ZrS3 (P21/m): theory against experiment

Electron mobility at 300 K. In the lab it is 10.3 cm²/(V s) (2.3e+16 carriers per cm³, 289 K, Hall mobility, Hall effect). Calculations give 51.03 cm²/(V s) with PBEsol on HSE06 bands + SOC.

Density. In the lab it is 3.66 g/cm³ (monoclinic, 298 K) and 3.82 g/cm³. Calculations give 3.59 g/cm³ with r2SCAN, 3.68 g/cm³ with r²SCAN+D4, 3.74 g/cm³ with HSEsol, 3.72 g/cm³ with r²SCAN+U+rVV10, 3.72 g/cm³ with r²SCAN+rVV10, 3.78 g/cm³ with vdW-DF3-opt2, 3.844 g/cm³ with PBE+D3(BJ), 3.744 g/cm³ with r²SCAN+D3(BJ), 3.75 g/cm³ with rev-vdW-DF2, 3.688 g/cm³ with HSE06+D3 and 3.75 g/cm³ with optB86b-vdW.

Band gap. In the lab it is 2.17 eV (optical gap, monoclinic, single crystal, optical transmission), 2.0 eV (optical gap, rounded literature value), 2.08 eV (optical gap, ZrSe3 type, single crystal, indirect exciton gap, E perpendicular to b, optical absorption) and 1.91 eV. Calculations give 2.26 eV with GW (G0W0@r²SCAN), 1.92 eV with GW (G0W0@PBE), 0.92 eV with PBEsol, 1.03 eV with PBE, 2.17 eV with DD-RSH-CAM, 1.27 eV with BEEF-vdW, 1.98 eV with HSE06, 1.35 eV with rMS-RPBEl, 1.42 eV with SCAN+rVV10, 1.69 eV with LAK, 0.94 eV with LDA, 1.06 eV with optB86b-vdW, 2.68 eV with PBE0 and 1.44 eV with r2SCAN.